DFT-r2SCAN predicts that ordered ZnTe0.0625S0.9375 [I-43m, cubic] has a G-modulus of 35 GPa and an E-modulus of 91 GPa. DFT-PBEsol gives Na7Lu8PdS16 [R3m, rhombohedral] a G-modulus of 30 GPa and an E-modulus of 73 GPa. DFT-r2SCAN predicts that GeSi31 [I-43m, cubic] has a G-modulus of 68 GPa and an E-modulus of 166 GPa. DFT (LDA) gives hexagonal TaB2 a G-modulus of 221 GPa and an E-modulus of 544 GPa. As measured, it has a shear modulus of 228 GPa (powder) and a Young's modulus of 551 GPa. DFT-r2SCAN predicts that PtCu26 [Fm-3m, cubic] has a G-modulus of 56 GPa and an E-modulus of 151 GPa. DFT-r2SCAN gives ZB GaAs a G-modulus of 48 GPa and an E-modulus of 117 GPa. Measurements on it find a shear modulus of 46.6 GPa and a Young's modulus of 117 GPa. DFT-r2SCAN gives ScAuGe [P63mc, hexagonal] a G-modulus of 51 GPa and an E-modulus of 132 GPa. DFT-r2SCAN predicts that Sc2Au2Sn [P4/mbm, tetragonal] has a G-modulus of 45 GPa and an E-modulus of 117 GPa.